Simulation summary

SnPtSe4 in C2/m, (100) in-plane biaxial strain of -2.4% / LDA / mean density of states in a window of roughly ±0.2 eV centred on EF: 0.079 states/eV per atom
Re2Ag in Fmmm / PBE / mean density of states in a window of roughly ±0.2 eV centred on EF: 0.615 states/eV per atom / average band velocity magnitude at EF: 6.631 10⁵ m/s
Zr2S2SeTe in P3m1 / PBE+D3(BJ) (remark: doubtful) / c-axis length: 12.14 angstrom
Cs2LuTa2O8 in P4/mmm / SevenNet-0 (machine-learned potential) / C44: 4.34 GPa / Poisson's ratio (Hill): 0.332
PdAuAg2 in Pmm2 / PBEsol / V/N: 16.1 Å³/atom
YSc2In3N6 in Cm / PBEsol / calculated minimum vertical band gap: 1.478 eV
TiSi2GeO8 in P-1 / r2SCAN (remark: doubtful) / average electron effective mass: 2.27 mₑ
rock-salt AgCl in Fm-3m / GFN1-xTB (tight binding) / average electron effective mass: 0.74 mₑ; vs experimental value: electron mass = 0.302 m_e
Ge3Si3N8 in Pm / PET-MAD-S 1.6 (machine-learned potential) / V/N: 11.3 Å³/atom
SrPtZn in Ima2, (001) in-plane biaxial strain of +1.6%, no out-of-plane cell relaxation / SevenNet-l3i5 (machine-learned potential) / energy difference ΔE with respect to the unstrained lattice: 4.681 meV/atom / mean in-plane stress (negative in compression): 1.990 GPa
α-Co2Si / LDA / mean density of states in a window of roughly ±0.4 eV centred on EF: 1.009 states/eV per atom / spin polarization P close to the Fermi level: -1.93 % / maximum local spin moment: 0.102 μB
YScIn2N4 in Fmmm / PET-OMat-S (machine-learned potential) / B0: 160 GPa
Bi2VO5 in Cmc21 / r2SCAN / maximum local spin moment: 0.870 μB
layered LiTiO2 in R-3m / PBEsol (remark: doubtful) / average band velocity magnitude at EF: 4.611 10⁵ m/s
Au in Im-3m / LAK / mean density of states in a window of roughly ±0.2 eV centred on EF: 0.272 states/eV per atom / average band velocity magnitude at EF: 14.84 10⁵ m/s / C11: 94.97 GPa / C12: 101.5 GPa / C44: 34.70 GPa
CrTiNbN3 in P-3m1, 0% unlike-species pairs, P-3m1 ordering / TPSS / mean density of states in a window of roughly ±0.4 eV centred on EF: 0.424 states/eV per atom / spin polarization P close to the Fermi level: -4.35 % / maximum local spin moment: 2.246 μB
HgZnSTe in P3m1, (0001) in-plane biaxial strain of -0.75% / r2SCAN / V/N: 27.0 Å³/atom
SnPtS4 in P3m1 / PET-OMat-S+D3(BJ) (machine-learned potential) / V/N: 20.2 Å³/atom
Cd3S2Te in P3m1, (0001) in-plane biaxial strain of -1% / CHGNet 0.3.0 (machine-learned potential) / lowest Γ-point phonon frequency excluding acoustic modes (imaginary reported as negative): 15.07 cm^-1
SnTiSi2O8 in Cmmm / PBE / B0: 229 GPa
Ga2AlInO6 in R3, (0001) in-plane biaxial strain of -1% / PBE / relative change in the (0001) interplanar spacing: 0.724 %
S in P3121, (11-20) in-plane biaxial strain of +0.8% / r2SCAN+D4 / energy difference ΔE with respect to the unstrained lattice: 0.710 meV/atom / mean in-plane stress (negative in compression): 0.560 GPa
HfSnSeS3, sheet, +0.8% uniaxial strain in its plane, at right angles to a shortest lattice vector / HSE06 / ionization potential: 7.03 eV
K2MnNiF6 in R3m / r2SCAN / magnetization M: 0.20 Bohr magnetons per atom
Tl in P63/mmc, +1% biaxial strain in the (0001) plane / PBEsol (remark: doubtful: the k-mesh, or the interpolation on it, may be too coarse) / lowest Γ-point phonon frequency excluding acoustic modes (imaginary reported as negative): 32.42 cm^-1
Li2TaVO6 in R3 / PBE / ρ: 5.504 g/cm³ / avg. NN distance rNN: 1.860 angstrom / a-axis length: 5.104 angstrom / c-axis length: 13.71 angstrom / mean distance d_avg of the 6 nearest atoms from the V site: 1.929 angstrom
HfTi3Si4 in Pmmm / SCAN / mean density of states in a window of roughly ±0.2 eV centred on EF: 0.497 states/eV per atom
CoPd in P-6m2 / PBE / mean density of states in a window of roughly ±0.2 eV centred on EF: 0.988 states/eV per atom / average band velocity magnitude at EF: 3.415 10⁵ m/s / spin polarization P close to the Fermi level: -73.04 % / maximum local spin moment: 1.937 μB; vs experimental value: CoPd (phase not stated): ordered moment = 1.97 μB (for Co, neutron diffraction)
Na3YF6 in Fm-3m / PBEsol / heat of formation: -3.13 eV per atom
fluorite TiO2 in Fm-3m / LDA / V/N: 8.9 Å³/atom; vs experimental value: TiO2 (P42/mnm): volume = 10.39 Å³/atom (300 K, diffraction)
RuCoPd2Si8 in P4mm, +3% biaxial strain in the (001) plane, other dimensions held / PBEsol / mean density of states in a window of roughly ±0.4 eV centred on EF: 0.320 states/eV per atom / energy difference ΔE with respect to the unstrained lattice: 25.11 meV/atom / mean in-plane stress (negative in compression): 8.427 GPa
BeCdSeS in Pmm2 / LDA / directionally averaged hole effective mass (harmonic mean): 0.333 mₑ